{"compound": "CsCl-type CsI", "system": "1 GPa", "method": "r2SCAN", "remark": "without LO-TO splitting", "maximum zone-center phonon frequency (no LO-TO splitting) [1/cm]": 69, "measured": "CsI (Pm-3m) at ambient pressure: highest zone-centre phonon = 63.71 cm⁻¹ (measured phonon dispersion)"}
{"compound": "CaZr2Ni2", "space_group": "I4/mmm", "system": "on the lattice of CaZr2Ir2", "method": "LDA", "DOS near E_F (about ±0.2 eV) [states/eV per atom]": 0.842}
{"compound": "Mg3SSeTe", "space_group": "Cm", "method": "mBEEF", "E_form [eV per atom]": -1.34}
{"compound": "OSZr2", "space_group": "No. 194", "method": "PBEsol", "bulk modulus B [GPa]": 184}
{"compound": "LiTaRuPb", "space_group": "F-43m", "method": "r2SCAN", "computed energy gap [eV]": 1.02}
{"compound": "Bi2Se2SnTe2", "space_group": "No. 160", "system": "under biaxial strain of +0.8% in the (0001) plane", "method": "vdW-DF-cx", "V/N [Å³ per atom]": 31.7}
{"compound": "Ga6N2P3As", "space_group": "P3m1", "system": "+3% biaxial strain in the (0001) plane, other dimensions held", "method": "PBEsol", "remark": "without LO-TO splitting", "maximum zone-center phonon frequency (no LO-TO splitting) [1/cm]": 581}
{"compound": "CoGe2Hf2Pd", "space_group": "No. 156", "method": "LDA", "DOS near E_F (about ±0.2 eV) [states/eV per atom]": 0.480}